DFT results

Task: estimate the DFT-PBEsol result for orthorhombic KNaBi2Hf4O12 [Pmm2] (+0.5% biaxial strain in the (100) plane).
Answer: theoretical VBM–CBM gap 3.41 eV

Q: What does GW (G0W0@PBE) give for tausonite (SrTiO3)?
A: The theoretical VBM–CBM gap is 3.39 eV.
When SrTiO3 (Pm-3m) is measured, the band gap is 3.2 eV (powder, photoelectrochemical photocurrent spectrum).